Computed values

nickel iron fluoride NiFeF6 in C2/c; r²SCAN+U; ΔHf: -2.2 eV atom⁻¹
In2Ni7O26Si8 in P1; HSE06; calculated bandgap energy: 5.0 eV
sodium zinc germanide NaZnGe in P6_3/mmc; r2SCAN; density ρ: 4.60 g/cm^3; formation energy ΔEcp relative to the most competing phases: 89 meV/atom; crystal binding energy relative to isolated atoms: 2.22 eV atom⁻¹; density of states at the Fermi level: 0.33 per eV per atom
beryllium scandium nitride Be3ScN3 in P6_3/mmc; HSE06; calculated minimum direct energy gap: 3.61 eV
K3YV2O8 in P-3m1; PBE; volume per atom: 17 Å^3/atom [experiment: volume 16.37 Å³/atom (293 K, diffraction)]
silver hexafluoroarsenate in Fm-3m; HSE06; calculated minimum direct energy gap: 4.07 eV
ErI3 in R-3; optB86b-vdW; volume per atom: 41 Å^3/atom
HgCdSe2 in C2/c; r²SCAN+rVV10, averaged at 300 K; avg. mh*: 0.90 m_e